We ran rVV10 on monoclinic BiSbTe<sub>5</sub> in Cm, no. 8 ([010] axis strained uniaxially by -2%) and found that its lowest optical phonon at the zone centre (negative if imaginary) is 33.61 cm⁻¹.

When tetragonal Al<sub>5</sub>Pt<sub>4</sub>Rh in P4/mmm, no. 123 (keeping the RhNi<sub>4</sub>Al<sub>5</sub> lattice) is calculated with r2SCAN meta-GGA, the mean distance to the nearest neighbour is 2.495 Å and the mean distance from the Pt site to its 8 nearest neighbours is 2.512 Å.

When monoclinic NbBiPb<sub>2</sub>O<sub>6</sub> in C2/m, no. 12 is calculated with r2SCAN+rVV10, the formation energy is -1.87 eV/atom.

We ran DFT (PBEsol) on trigonal P<sub>2</sub>O<sub>2</sub>S in P-3m1, no. 164 and found that its volume is 14.1 Å³/atom.

When chalcopyrite MgSiN2 in I-42d is calculated with PBEsol0, the theoretical band gap is 5.38 eV. In the lab, MgSiN2 (wurtzite-type superstructure, orthorhombic, Pna21) shows a band gap of 5.6 eV (powder, X-ray absorption and emission spectroscopy).

We ran mBEEF on tetragonal BiLa<sub>2</sub>O<sub>2</sub> in I4/mmm, no. 139 ([001]–[100] shear strain: +1.12%) and found that its density of states within about 0.2 eV of the Fermi level is 0.153 states/eV per atom.

We ran r2SCAN+rVV10 on tetragonal CuPtHfSi<sub>2</sub> in I-4m2, no. 119 and found that its density of states within about 0.2 eV of the Fermi level is 0.228 states/eV per atom.

We ran DFT (PBEsol) on tetragonal PoAlGaS<sub>4</sub> in I-4, no. 82 and found that its volume is 23.3 Å³/atom.

We ran HSE06 hybrid DFT on ScPtPd2 in P4/mmm (at 15 GPa) (remark: without LO-TO splitting) and found that its highest zone-center phonon frequency is 248 cm-1.

When LaGaTeSe in Pmc21 is calculated with PET-OMat-S (machine-learned potential), the shear modulus (Hill average) is 31.40 GPa, the Young's modulus (Hill average) is 78.34 GPa, the highest zone-centre vibration of the computed cell is 187.0 cm⁻¹, the energy of mixing from LaGaSe2 and LaGaTe2 in the Pmc21 structure is -1.302 meV/atom, the Poisson's ratio (Hill average) is 0.247 and the longitudinal speed of sound in a polycrystal is 3.848 km/s.

When orthorhombic Al<sub>2</sub>ZnNiIr<sub>2</sub>Zr<sub>3</sub> in Amm2, no. 38 (keeping the Ti<sub>3</sub>Ir<sub>2</sub>NiZnAl<sub>2</sub> lattice) is calculated with HSE06 hybrid DFT, the density of states within about 0.2 eV of the Fermi level is 0.331 states/eV per atom.

We ran DFT (PBEsol) on tetragonal GaRu<sub>2</sub>Hf in P4/mmm, no. 123 and found that its lowest optical phonon at the zone centre (negative if imaginary) is 109.5 cm⁻¹, its resistivity from phonons at 300 K (in the basal plane) is 14.30 μΩ cm, its resistivity from phonons at 300 K (along c) is 8.453 μΩ cm, its electron-phonon coupling constant λ is 0.269 and its electrons' mean free path at 300 K is 10.30 nm.

We ran r2SCAN meta-GGA on NaBrF2 in P63/mmc (on the lattice of NaClF2) and found that its theoretical band gap is 1.92 eV.

We ran rSCAN on trigonal AlGa<sub>5</sub>P<sub>2</sub>Sb<sub>4</sub> in P3m1, no. 156 (remark: doubtful: it includes the strain energy of another functional's geometry) and found that its formation energy is -0.26 eV/atom.

When Mn2Fe2PdCo in P2/m is calculated with PBEsol+SOC, the density of states within about 0.2 eV of the Fermi level is 1.126 states/eV per atom, the largest spin moment on one atom is 3.199 μB and the largest orbital moment on one atom, in size is 0.086 μB.

We ran r2SCAN meta-GGA on hexagonal Ru<sub>4</sub>Mo<sub>3</sub>Ti in P-6m2, no. 187 and found that its density of states within about 0.2 eV of the Fermi level is 1.061 states/eV per atom.